Calculated properties

PBE+D3 run on Cs2AgSbCl6 double perovskite (Fm-3m) finished: average volume per atom = 30.6 Å³/atom; vs expt.: volume = 30.32 Å³/atom (213 K, diffraction)
LAK run on AsI3 (R-3) finished: average volume per atom = 44.4 Å³/atom; vs expt.: volume = 40.19 Å³/atom (diffraction)
rVV10 run on AuBe5-type ZrNi5 (F-43m) finished: sound velocity, longitudinal = 5.95 km/s, vT = 3.19 km/s, Debye temperature (ΘD) = 454 K; vs expt.: Debye temperature = 485 K (AuBe5 type)
r2SCANh run on monoclinic CrCl3 finished: length of lattice vector a = 6.008 Å, b-axis lattice constant = 10.402 Å, cell parameter along the c axis = 6.329 Å, β = 107.74 °; vs expt.: a = 5.96, b = 10.319, c = 6.116 Å (monoclinic, powder, 293 K, neutron diffraction, on the paper's own axes)
HSEsol run on monoclinic Fe4Al13 finished: length of lattice vector a = 15.408 Å, b-axis lattice constant = 8.055 Å, cell parameter along the c axis = 12.350 Å, β = 107.65 °; vs expt.: a = 15.495, b = 8.084, c = 12.491 Å (monoclinic, powder XRD, on the paper's own axes)
r2SCANh run on orthorhombic CaCl2 (Pnnm) finished: calculated direct gap Eg^dir = 6.87 eV; vs expt.: band gap = 10.5 eV (single crystal, XPS and quantum yield)
G₀W₀@r2SCAN run on rhombohedral SbI3 (R-3), on the r2SCAN+rVV10 structure finished: calculated direct gap Eg^dir = 3.00 eV; vs expt.: band gap = 2.2 eV
r2SCANh run on Na2Be4(B2O5)(BO3)2 (P1) finished: calculated direct gap Eg^dir = 6.57 eV
HSE06+D3 run on Bi4GeTe7 (P-3m1) finished: heat of formation = -0.23 eV per atom; vs expt.: formation enthalpy = -191 kJ/mol, or -0.165 eV/atom
r2SCAN0 run on calcite-type VBO3 finished: average volume per atom = 8.8 Å³/atom; vs expt.: volume = 8.64 Å³/atom (diffraction)
revPBE run on Ba6SbB3S12 (P21/c) (remark: it relaxed far from the starting structure) finished: average volume per atom = 27.7 Å³/atom; vs expt.: volume = 25.59 Å³/atom (293 K, diffraction)
r2SCAN+D3 run on WCl4 (C2/m) finished: calculated direct gap Eg^dir = 0.49 eV
r²SCAN run on B1 CeN finished: length of lattice vector a = 5.080 Å; vs expt.: a = 5.01 Å (NaCl type, structure type probable)
rVV10 run on monoclinic Ga2O3 finished: elastic constant C33 = 300 GPa, elastic constant C44 = 44.0 GPa, elastic constant C66 = 86.2 GPa
vdW-DF2 run on α-AgGaO2 finished: heat of formation = -1.36 eV per atom
HSE06 run on daubréelite (FeCr2S4) finished: average volume per atom = 18.1 Å³/atom; vs expt.: volume = 17.83 Å³/atom (diffraction)
LDA run on C14 YOs2 finished: length of lattice vector a = 5.221 Å, cell parameter along the c axis = 8.748 Å; vs expt.: a = 5.307, c = 8.786 Å (MgZn2 type (C14))
PBE0 run on HoVO4 (I41/amd) finished: heat of formation = -3.19 eV per atom
HSE06 run on RbSb (P212121) finished: calculated band gap = 1.09 eV; vs expt.: band gap = 0.88 eV
rev-vdW-DF2 run on MnPSe3 (R-3) finished: calculated direct gap Eg^dir = 0.94 eV; vs expt.: band gap = 2.29 eV (295 K, optical transmission)
HSE06 run on AuCl3 (P21/c) finished: length of lattice vector a = 7.250 Å, b-axis lattice constant = 11.774 Å, cell parameter along the c axis = 6.968 Å, β = 115.51 °; vs expt.: a = 6.57, b = 11.04, c = 6.44 Å (X-ray cell quoted from Acta Cryst. 11, on the paper's own axes)
PBE+D3 run on Sr5Nb4O15 (P-3c1) (remark: of the electrons alone, at long wavelengths) finished: refractive index (RI) = 2.21, double refraction = 0.151
vdW-DF-cx run on Ca5(PO4)3F (P63/m) finished: heat of formation = -3.12 eV per atom; vs expt.: formation enthalpy = -1640.7 kcal/mol (fluoroapatite, 298 K, oxide melt calorimetry)
revTPSS run on TbInO3 (P63cm) finished: heat of formation = -2.60 eV per atom